Calculated properties

Task: estimate the r2SCAN result for MgSnN2 (No. 122).
Answer: calculated minimum direct band gap 1.510 eV
As measured, MgSnN2 (alloy, Fm-3m) has a band gap of 2.3 eV.

Q: What does HSE06 give for NaMgBi (No. 166)?
A: The calculated minimum direct band gap is 0.744 eV and the hole effective mass (harmonic mean over directions) is 0.140 m_e.

Q: What does r2SCANh give for Sn4SiGe3 (No. 8) (+0.5% strain applied along the [001] axis)?
A: The calculated minimum direct band gap is 0.204 eV.

Task: estimate the DD-PBE0 result for β-NaN3.
Answer: calculated minimum direct band gap 8.196 eV

Task: estimate the PBEsol+U result for Cd2SiO4 (C2/m).
Answer: calculated minimum direct band gap 0.861 eV

Q: What does DD-PBE0 give for SrMgO2 (No. 129) (in the unit cell of BaMgO2)?
A: The calculated minimum direct band gap is 5.455 eV.

Q: What does PBEsol give for CuNbO3 (No. 12) (ε_biax = +0.8% in the (001) plane)?
A: The calculated minimum direct band gap is 1.107 eV.
When unstrained CuNbO3 (C2/m) is measured, the smallest direct gap is 2.09 eV (powder, diffuse reflectance).

Task: estimate the ωB97X result for perovskite LaLuO3 (ε_biax = +1% in the (001) plane).
Answer: calculated minimum direct band gap 11.38 eV
Experiment gives LaLuO3 (Pnma) an optical gap of 5.6 eV (at an unstated temperature, on a single crystal).

Q: What does PBEsol0 give for Pb3ZnSTe3 (No. 38)?
A: The calculated minimum direct band gap is 1.795 eV.

Q: What does HSE06 give for Sr2CP2ClBr (No. 8)?
A: The calculated minimum direct band gap is 2.344 eV.

Q: What does r2SCAN give for InGa3As2Sb2 (Amm2) (at 6 GPa) (remark: doubtful: the gap is so narrow that the bands may be crossed or inverted)?
A: The calculated minimum direct band gap is 0.113 eV.

Q: What does GW (G0W0@HSE06) give for Cu2ZnSnS3Se (No. 1)?
A: The calculated minimum direct band gap is 1.010 eV.

Task: estimate the r2SCAN+D3(BJ) result for Ag2HOCl (No. 99).
Answer: calculated minimum direct band gap 2.132 eV

Q: What does PBEsol give for Ba2LuPO6 (No. 225)?
A: The calculated minimum direct band gap is 4.498 eV.

Task: estimate the LDA result for SrCaHf2N4 (No. 99) (ε_biax = +0.8% in the (001) plane).
Answer: calculated minimum direct band gap 1.504 eV

Q: What does r2SCAN give for Mg2ZnAs2 (No. 156) (ε_biax = -1.5% in the (0001) plane)?
A: The calculated minimum direct band gap is 1.389 eV.

Q: What does r2SCAN give for ScInAl2N4 (No. 12) (ε_biax = +1% in the (001) plane)?
A: The calculated minimum direct band gap is 2.443 eV.

Task: estimate the r2SCANh result for Mg3ZnO4 (No. 47) (ε_biax = -2.4% in the (001) plane).
Answer: calculated minimum direct band gap 5.481 eV

Task: estimate the HSE06 result for In3GaP2As2 (Amm2) (+3.38% shear strain between [100] and [010]).
Answer: calculated minimum direct band gap 0.728 eV, E_strain 2.218 meV atom⁻¹ and shear stress τ 0.820 GPa

Task: estimate the r2SCAN-L result for GeSn2C3 (No. 156).
Answer: calculated minimum direct band gap 1.141 eV

Task: estimate the HSE06+D3(BJ) result for K3Ga3S3Te2Se (No. 157) (in the unit cell of Tl3Ga3S3Te2Se) (remark: doubtful: a control may not isolate what it is meant to, or may not be quite as described).
Answer: calculated minimum direct band gap 1.339 eV

Task: estimate the HSE06 result for LaN (No. 217) (in the unit cell of LaO).
Answer: calculated minimum direct band gap 1.254 eV

Q: What does AK13 give for In5ScN6 (No. 157)?
A: The calculated minimum direct band gap is 1.438 eV.

Q: What does PBEsol give for GaB4P4Sb (No. 82)?
A: The calculated minimum direct band gap is 1.560 eV.